orthorhombic Al4SnO7 (Pmn21), Co at an interstitial site (Co_i); r²SCAN, against HSE06's band edges; EC − ED: 1.33 eV; acceptor level above the VBM: 4.52 eV; deepest defect level measured from the nearest band edge: 1.87 eV
triclinic La8MgGa7O24 (P-1); HSE06; maximum atomic magnetic moment μ_max: 0.11 Bohr magnetons; saturation magnetization: 0.02 T
YVB4 (Pbam), (041) surface; r²SCAN+rVV10; E_vac − EF: 3.98 eV
ZrFe4Al (F-43m), (111) surface; RPBE; adsorption energy of atomic oxygen at the GGA-RPBE level: -1.223 eV
monoclinic KCu4AsS4 (P21); r2SCAN; G-modulus: 21 GPa; E: 54 GPa
hexagonal ScCuSn (P63mc); r²SCAN+rVV10; calculated energy gap: 0.00 eV
Hf3Be2B4 (C2/m); r2SCAN; V/N: 10.7 Å³/atom
CoSi4 (I4/mmm), interstitial B; PBEsol; B binding energy (one added atom): -1.88 eV; V(host + one B atom) − V(host): 7.9 Å^3; change in total magnetic moment of the cell on adding one B atom: 0.00 Bohr magnetons
trigonal Zr3C2H (P-3m1); r2SCAN (remark: the magnetic order is undecided); magnetic moment: 0.10 Bohr magnetons per atom
wolframite-type scandium tantalate; HSE06; calculated smallest valence-to-conduction band separation at the same k-point: 5.81 eV
rhombohedral Ti3MnCo4 (R-3m), (01-18) face; RPBE (remark: on (01−18), O next to Co, Mn and Ti, H to Co and Ti); RPBE dissociative adsorption energy of H2O (adjacent fragments): -1.82 eV
monoclinic Nb2Mo2C3 (C2/m); PBEsol; G-modulus: 135 GPa; E: 339 GPa
hexagonal Zr2Fe3Al (P63/mmc), (0001) face; RPBE; adsorption energy of atomic hydrogen at the GGA-RPBE level: -0.645 eV
orthorhombic Ta2Pt3Se8 (Pbam), neutral Se vacancy (VSe); r²SCAN+rVV10; net moment change per monovacancy (ΔM_vac): 0.00 Bohr magnetons
tetragonal Nb8Rh (I4/mmm), (211) face; r2SCAN; surface energy: 2.61 J/m²
half-Heusler LiInGe; r²SCAN+rVV10; K0: 52 GPa
rhombohedral NaBa3NbO6 (R-3c); r2SCAN; K0: 92 GPa
orthorhombic Mg15Hf48InN16 (Fmm2); r2SCAN; enthalpy of formation: -0.76 eV per atom
tetragonal ScAg2Sn (P4/mmm); r2SCAN; ρ: 7.92 g cm⁻³; ΔE vs. competing phases: 98 meV atom⁻¹; crystal binding energy relative to isolated atoms: 3.53 eV per atom; total density of states (TDOS) at EF: 0.49 per eV per atom
GeSeS (I212121), temperature: 300, carriers: holes, doping: 19; r2SCAN; p-type power factor anisotropy at 300 K (AMSET, best-axis peak over worst-axis value at the same doping): 1.7; dimensionless figure of merit at 300 K, optimized over hole concentration, for an assumed phonon thermal conductivity: 0.24; deformation potential E_def of the valence band: 1.3 eV; high-frequency dielectric constant ε∞ used in the AMSET calculation: 6.2
tetragonal YHf2In4 (I4/mmm); r²SCAN+rVV10; ρ: 9.27 g cm⁻³; ΔE vs. competing phases: 24 meV atom⁻¹; crystal binding energy relative to isolated atoms: 4.44 eV per atom; total density of states (TDOS) at EF: 0.43 per eV per atom
monoclinic PdAl31Bi16Sb16 (C2), (20-1) face; r²SCAN+rVV10; surface energy: 0.79 J/m²
monoclinic Cu2GeO3 (Cc), substitutional As on the Ge site (AsGe); r²SCAN, against HSE06's band edges; acceptor level above the VBM: 0.56 eV; deepest defect level measured from the nearest band edge: 0.56 eV
half-Heusler MgCuSb; r2SCAN; V/N: 19.7 Å³/atom; vs measured: volume = 19.55 Å³/atom (diffraction)
trigonal ordered Ge0.5Si0.5O2 (P3121); r2SCAN; ρ: 3.49 g cm⁻³; ΔE vs. competing phases: 42 meV atom⁻¹
orthorhombic NiPdGe2 (Pmc21), (011) face, non-spin-polarized; r2SCAN; surface energy: 1.34 J/m²
orthorhombic AcCoC2 (Amm2), neutral C vacancy (VC); r2SCAN; net moment change per monovacancy (ΔM_vac): 0.00 Bohr magnetons
cubic TiCo7 (Fm-3m); r2SCAN; enthalpy of formation: -0.05 eV per atom
orthorhombic Ca3Pd4As4 (Pmmm); r2SCAN; V/N: 20.1 Å³/atom
tetragonal AgCu7P8N16 (I-4); B3LYP; enthalpy of formation: -0.10 eV per atom
Y3Sc2Ga3O12 (Ia-3d), gap: HSE06, wavelength: 589, thickness: 500; r²SCAN with independent particles and HSE06's gap, where absorption reaches 1 per μm; optical absorption edge taken at α = 1 μm⁻¹: 5.54 eV
tetragonal CuInSnS4 (P4322); r2SCAN; r2SCAN electronic dielectric constant: 8.56